Calculated properties

Formula  Space group  Case  Method  Remark  Result  experimental value
TaMoRh3Co3  P-6m2  neutral Mo-on-Co antisite, 24-atom cell  r2SCAN+rVV10  -  density of states within about 0.4 eV of the Fermi level 0.716 states/eV per atom; spin polarisation near the Fermi level -22.76 %; net spin moment of the cell 9.477 μB; largest spin moment on one atom 1.424 μB  -
tetragonal ordered HgS0.4Te0.6  I-4m2  -  DFT (PBEsol)  -  volume 30.6 Å³/atom  -
hexagonal Zr-Rh-Ni-Ga compound Zr3RhNi2Ga3  P-62m  (10-10) surface, 12.0 Å film  r2SCAN+rVV10  -  surface energy 2.54 J/m2  -
hcp Rb  -  neutral Rb self-interstitial, 36-atom cell  DFT (r2SCAN)  -  largest shift of a host atom 0.703 Å  -
monoclinic CuBiO3 (copper bismuth oxide)  P21/c  (001) surface, 4.2 Å film  DFT (r2SCAN)  -  electron affinity 4.99 eV  -
tetragonal MnSi2 (manganese silicide)  I4/mmm  -  DFT (r2SCAN)  -  volume 11.5 Å³/atom  -
tetragonal Ti-Ta-Ru compound Ti3TaRu2  P4/mmm  neutral vacant Ti site (8-fold site), 24-atom cell  DFT (PBEsol)  -  density of states within about 0.4 eV of the Fermi level 0.793 states/eV per atom  -
tetragonal K2LaReN4 (potassium lanthanum rhenium nitride)  I-4  -  r2SCAN+SOC  -  hole mass (harmonic mean over directions) 2.467 m_e  -
cubic NiSeS  P213  (001) surface, 11.3 Å film  hybrid DFT (HSE06)  -  density of states within about 0.2 eV of the Fermi level 0.316 states/eV per atom  -
monoclinic In2S5 (indium sulfide)  C2/m  -  rev-vdW-DF2  doubtful  hole mass (harmonic mean over directions) 1.195 m_e  -
tetragonal Fe-Pt-Pd-Ni compound Fe3PtPdNi3  P4mm  neutral Ni-on-Pt antisite, 32-atom cell, from the pure elements  DFT (PBEsol)  -  defect formation energy 0.52 eV  -
orthorhombic BiAlO3 (bismuth aluminum oxide)  Pcca  (001) surface, 4.9 Å film  hybrid DFT (HSE06)  -  ionization energy 5.77 eV  -
tetragonal Bi2O2Te  I4/mmm  Mg on the Bi site, 5.56% Mg  DFT (r2SCAN)  -  calculated widest gap near the Fermi level 0.234 eV; calculated gap between filled and empty levels 0.000 eV  -
tetragonal Sc-Ag-Ga compound Sc2AgGa2  P4/mbm  -  MACE-MPA-0 (machine-learned potential)  -  lowest optical phonon at the zone centre (negative if imaginary) 49.85 cm⁻¹  -
HfTiSSe3  -  Ga on the Ti site in a sheet, 1 in 6  optPBE-vdW  doubtful: it includes the strain energy of another functional's geometry  substitution energy 2.84 eV  -
CaGa4  Fmmm  -  DFT (PBEsol)  -  volume 19.6 Å³/atom  -
CsCaP  P4/nmm  neutral P interstitial, 48-atom cell, from the pure elements  SevenNet-0 (machine-learned potential)  doubtful  defect formation energy -0.15 eV  -
monoclinic ZrNbSn2Te2Se6  Pm  -  BEEF-vdW  doubtful: it includes the strain energy of another functional's geometry  energy of mixing from ZrNbSn2Te8 and ZrNbSn2Se8 in the Pm structure -3.081 meV/atom  -
cubic Mg4HfSnO8 (magnesium hafnium tin oxide)  F-43m  -  MS-PBEl  -  calculated widest gap near the Fermi level 3.054 eV; calculated gap between filled and empty levels 3.054 eV  -
tetragonal Ti-Pt compound TiPt7  I4/mmm  -  MACE-MPA-0 (machine-learned potential)  -  energy of formation -0.48 eV/atom  -
triclinic SnSi6C4Ge3  P1  Al on the Si site (site 1 of 6), 1 in 18  DFT (r2SCAN)  -  density of states within about 0.4 eV of the Fermi level 0.101 states/eV per atom  -
orthorhombic Cu-Al-Zn-Ga compound Cu10Al3ZnGa2  Amm2  -  PET-OMAD-S (machine-learned potential)  doubtful: it relaxed to a cell whose proportions differ from the given one's by over 8%  volume 12.4 Å³/atom  -
r-BN  R3m  neutral H interstitial, 64-atom cell  DD-r2SCANH  -  calculated widest gap near the Fermi level 4.353 eV; calculated gap between filled and empty levels 1.532 eV; net spin moment of the cell 1 μB; largest spin moment on one atom 0.085 μB  undoped BN (3-layer polytype, R3m): optical gap 5.95 eV (8 K, micro-photoluminescence)
pyrite-type PdN2  -  Cr on the Pd site, 1 in 16  DFT (PBEsol)  doubtful  substitution energy -1.07 eV  -
tetragonal Nb4N3  -  Hf on the Nb site (5-fold site), 1 in 20  r2SCAN+SOC  -  density of states within about 0.4 eV of the Fermi level 0.382 states/eV per atom  -
Al3Ga3P5As  P1  -  rVV10  doubtful: it includes the strain energy of another functional's geometry  energy of formation -0.51 eV/atom  -
monoclinic CaGa4O7 (calcium gallium oxide)  C2/c  -  optB88-vdW  doubtful: it includes the strain energy of another functional's geometry  energy of formation -2.31 eV/atom  -
Mg3Y3CuSi2  P-62m  -  PET-OMAD-S (machine-learned potential)  -  volume 20.7 Å³/atom  -
Si2CN4  Pc  Fe substituting for Si, 1 in 8  SCAN  doubtful  calculated widest gap near the Fermi level 2.408 eV  -
trigonal FeC6Sn2N6  P-3  nanosheet, 1 layer  r2SCAN+D3(BJ)  doubtful: the result may have an error that comes from the set-up or the analysis  mean electron mass 3.52 m_e  -
orthorhombic Te2SeO7  Pmn21  nanosheet, 2 layers  r2SCAN+D3(BJ)  -  mean electron mass 1.32 m_e  -
hexagonal Ti4AlGeC2  P-6m2  -  DFT (r2SCAN)  -  lattice constant a 3.072 Å; lattice constant c 13.32 Å  -